Computed values

MACE-MPA-0 (machine-learned potential) run on trigonal B₂NP [P3m1] finished: Hill-averaged shear modulus GH = 91.64 GPa, VRH Young's modulus = 236.4 GPa, elastic stiffness c11 = 278.7 GPa, elastic stiffness c12 = 108.8 GPa, elastic stiffness c13 = 120.5 GPa, elastic stiffness c33 = 484.3 GPa
PBE run on monoclinic TaYO₄ [P2₁], (001)-plane biaxial strain: +2.4% finished: cell volume per atom = 13 A^3/atom; vs measured: unstrained TaYO4 (P2/c): volume 12.21 Å³/atom (diffraction)
PET-MAD-S 1.6 (machine-learned potential) run on trigonal ordered Si₁.₅Ge₀.₅C [P3m1] (remark: without LO-TO splitting) finished: highest optical phonon frequency at Γ = 865 cm^-1
RPBE run on rhombohedral SnInAu₂Sb₂ [R3m], [0001] axis strained uniaxially by +1.5% finished: average DOS within approximately ±0.2 eV of the Fermi level = 0.458 states/eV per atom
HSE03 run on hexagonal AlBNAs [P6̄m2] finished: calculated electronic band gap = 0.0 eV
SevenNet-0 (machine-learned potential) run on orthorhombic ordered CsPbBr₁.₅I₁.₅ [Cmmm] finished: incompressibility = 18 GPa
PET-OMat-S (machine-learned potential) run on rhombohedral Cr₂OSe [R3̄m] (remark: not the ground state) finished: lowest zone-center optical phonon frequency (negative if imaginary) = -212.6 cm^-1
PBE run on hexagonal Sn₃La₅ [P6₃/mcm] (remark: doubtful: it includes the strain energy of another functional's geometry) finished: E_f = -0.7 eV/atom